With r²SCAN+rVV10, we obtain for α-K2Hg3Sn2S8 a calculated band gap of 1.55 eV. Experiment gives it a band gap of 2.39 eV (α, orthorhombic).
With HSE06+D3, we obtain for holmium manganite (HoMnO3) (space group P63cm, no. 185) (remark: 4f levels left out) a calculated band gap of 2.71 eV. Experimentally, it has an optical gap of 1.35 eV (powder, absorption edge).
Calculations on stannite copper zinc tin selenide with PBE0 yield a calculated band gap of 1.32 eV. Experiment gives Cu2ZnSnSe4 (kesterite) a band gap of 1.0 eV (direct).
Calculations on K2Sn2S5 (space group C2/c, no. 15) with DFT-HSE06 yield a calculated band gap of 2.41 eV. In experiments on it, the band gap is 2.36 eV (monoclinic).
Calculations on B3 beryllium telluride with r²SCANh yield a calculated band gap of 2.83 eV. In the lab, it shows a band gap of 2.7 eV (zincblende).
With DFT-HSE06, we obtain for barium zinc diphosphate (BaZnP2O7) (space group P-1, no. 2) a calculated band gap of 6.45 eV.
Calculations on α-iron tetraphosphide (space group P21/c, no. 14) (on the r2SCAN structure) with B3LYP yield a calculated band gap of 2.46 eV. As measured, FeP4 (P21/c) has a band gap of 0.32 eV (monoclinic, 300 K, thermal gap, twice the resistivity activation energy, resistivity vs temperature).
Calculations on orthorhombic LuFeO3 with AM05 yield a calculated band gap of 0.37 eV. Experimentally, LuFeO3 (Pnma) has an optical gap of 2.06 eV (orthorhombic perovskite, powder, UV-visible absorbance).
Calculations on rock-salt silver monochloride (on the r2SCAN structure) with PBE0 yield a calculated band gap of 3.10 eV. In experiments on it, the band gap is 3.25 eV (NaCl-type, single crystal, indirect, optical absorption).
Calculations on CaFe2O4-type strontium indium oxide with r²SCAN+rVV10 yield a calculated band gap of 2.61 eV. Experiment gives it a band gap of 3.6 eV (tunnel structure).
Calculations on cubic SrF2 (space group Fm-3m) with BLYP yield a calculated band gap of 6.72 eV.
With DFT-PBE, we obtain for boron trisulfide-I (remark: it relaxed far from the starting structure) a calculated band gap of 2.57 eV. In experiments on B2S3 (phase not stated), the band gap is 3.7 eV.